formula, symmetry, case, theory, remark, calculated energy band gap [eV], experiment
gallium monotelluride, -, two-dimensional crystal, PBE0@PBE, -, 2.88, -
ordered Mg0.25Zn0.75O, P1, "Cm-ordered, unlike-pair fraction 42%", LDA, -, 1.29, "Mg0.25Zn0.75O (alloy, wurtzite, P63mc): band gap 3.8 eV (film, 300 K, optical absorption)"
Hf2GeTiO8, P-4m2, -, PBEsol, -, 1.26, -
Pb4Ge3Sn, Pmm2, -, LAK, -, 0.00, -
HfSn3O8, C2/m, (001) in-plane biaxial strain of +1.6%, HSE06@PBE, -, 3.55, -
ordered HfS1.5Se0.5, P3m1, (0001) in-plane biaxial strain of -3%, HSE06, "doubtful: the step to a band edge, which was taken from another method's bands, may not hold here", 0.63, -
SiGe2N4, I-42d, (001) in-plane biaxial strain of -1%, HSE06@PBE, -, 4.27, -
TiRu, Pm-3m, lattice parameters set to HfRu values, PBEsol, -, 0.00, "unstrained TiRu (B2, Pm-3m): band gap 0 eV (a metal, no gap)"
zinc telluride, F-43m, uniaxially strained by +1.5% along [110], PBEsol, -, 0.91, unstrained ZnTe (F-43m): band gap 2.26 eV
MgB2Cl8, P-3m1, lattice parameters set to MgB2Br8 values, r2SCAN, -, 3.45, -
ordered Zr0.25Ti0.75O2, P1, -, B3LYP, -, 4.41, -
4H-SiC, P63mc, started as P63mc (form 1), HSE06@PBE, -, 3.16, "band gap 3.26 eV (4H, below 5 K)"